Simulation summary

According to DFT-HSE06, boron oxyfluoride (space group Cm, No. 8) has a calculated energy band gap of 9.00 eV.
According to DFT-HSE06, calcium acetylide (space group I4/mmm, No. 139) has a calculated energy band gap of 2.61 eV.
At the DFT-HSE06 level, SrMn3As3 (space group P63/m) shows a calculated energy band gap of 0.00 eV.
At the DFT-HSE06 level, C12H8Cl2CoN4 (space group Fdd2, No. 43) shows a calculated energy band gap of 3.33 eV.
At the DFT-HSE06 level, Ba3Sb4 (space group Fdd2) shows a calculated energy band gap of 0.82 eV.
According to DFT-HSE06, NaAg2AsCl6 (space group R3, No. 146) has a calculated energy band gap of 4.12 eV.
Experimentally, VO2 (P21/c) has an optical gap of 0.6 eV (monoclinic M1). According to GW (G0W0 from HSE06), VO2(M1) (space group P21/c) has a calculated energy band gap of 1.73 eV.
According to DFT-r2SCAN, RhPt5 (space group C2/m, No. 12) has a calculated energy band gap of 0.00 eV.
At the DFT-HSE06 level, LiSr4Tm3Se8 (space group R-3m, No. 166) (remark: 4f levels left out) shows a calculated energy band gap of 0.00 eV.
Measurements on AgBiOS (tetragonal ZrSiCuAs type, P4/nmm) find a band gap of 1.5 eV (powder, diffuse reflectance UV-Vis). At the DFT-r2SCAN level, AgBiOS (space group Pcca, No. 54) shows a calculated energy band gap of 1.54 eV.
According to r²SCAN+U, K3Cu2FeCl9 (space group P-3m1, No. 164) has a calculated energy band gap of 0.00 eV.
According to DFT-HSE06, NiHCl4 (space group P-1, No. 2) has a calculated energy band gap of 2.95 eV.